Crystal & Symmetry & Theory & Atomic volume [Å3/atom] & lab value \\
\hline
orthorhombic Bi1 I1 Se1 & Pnma, #62 & r²SCAN+rVV10 & 33.0 & volume = 32.34 Å³/atom (293 K, diffraction) \\
hexagonal Cs1 P1 Rh1 & P6$_3$/mmc, #194 & r²SCAN+rVV10 & 26.2 & - \\
tetragonal F1 Sb1 Sr1 Tc1 & P4/nmm, #129 & r²SCAN & 20.8 & - \\
tetragonal Al1 Ba1 Bi1 Sn1 & I4/mmm, #139 & r²SCAN & 32.1 & - \\
orthorhombic Cd1 Cs2 Hf1 S4 & Fddd, #70 & GGA-PBE & 36.5 & - \\
cubic Cs1 F2 Tl1 & Fd-3m, #227 & PBE0 & 25.0 & - \\
Sr2CrMoO6 & Fm-3m & HSE & 12.0 & - \\
rhombohedral Lu3 N4 Y1 & R-3m, #166 & r²SCAN & 13.6 & - \\
cubic Co1 Mn1 O3 & Im-3, #204 & r²SCAN & 9.1 & - \\
CuReO4 & I-4 & r²SCAN & 22.5 & - \\
triclinic Nb1 O7 P2 & P-1, #2 & r²SCAN & 14.9 & Nb1 O7 P2 (Pa-3): volume = 13.20 Å³/atom (diffraction) \\
rhombohedral Co1 Ni1 O2 & R-3m, #166 & HSE & 9.3 & - \\
orthorhombic Br1 Eu3 O4 & Cmcm, #63 & r²SCAN+rVV10 & 18.1 & - \\
cubic Cu1 H1 S1 & P2$_1$3, #198 & r²SCAN & 15.7 & - \\
tetragonal Co1 F3 Tl1 & P4/mmm, #123 & r²SCAN+rVV10 & 13.8 & - \\
monoclinic O7 Sc3 Y2 & C2/m, #12 & GGA-PBE & 12.1 & - \\
monoclinic K1 Mn5 O10 & C2/m, #12 & r²SCAN+U & 14.8 & - \\
Cs2RbCl3 & P-3m1 & r²SCAN+rVV10 & 39.2 & - \\
trigonal F6 Mn1 Pd1 & P312, #149 & r²SCAN+U & 12.3 & - \\
monoclinic As4 S1 & C2/c, #15 & r²SCAN & 24.8 & - \\
LuAgPb & P-62m & r²SCAN & 23.6 & - \\
orthorhombic Ba1 S3 V1 & Fdd2, #43 & r²SCAN & 23.1 & Ba1 S3 V1 (P63/mmc): volume = 21.97 Å³/atom (diffraction) \\
ErSeI & Pmmn & GGA-PBE & 40.0 & - \\
V2C & P-3m1 & r²SCAN+rVV10 & 10.7 & V2C (Pbcn): volume = 10.99 Å³/atom (diffraction) \\
monoclinic Ni2 Pd1 S6 & P2$_1$/c, #14 & r²SCAN+rVV10 & 17.5 & - \\
orthorhombic Co1 Cu1 Gd6 In1 & Immm, #71 & r²SCAN & 27.0 & - \\
tetragonal Ba1 N2 V1 & P4/nmm, #129 & r²SCAN & 15.5 & - \\
ferruccite (NaBF$_4$) & - & r²SCAN & 12.6 & volume = 12.11 Å³/atom (diffraction) \\
Ni(NH3)2Br2 & Cm & r²SCAN+rVV10 & 12.1 & - \\
AgCrP2Se6 & Fdd2 & GGA-PBE & 23.8 & - \\
Ba2YbCu3O7 & Pmmm & r²SCAN & 13.1 & - \\
orthorhombic F2 Pd1 & Cmmm, #65 & r²SCAN & 16.1 & F2 Pd1 (P42/mnm): volume = 13.64 Å³/atom (diffraction) \\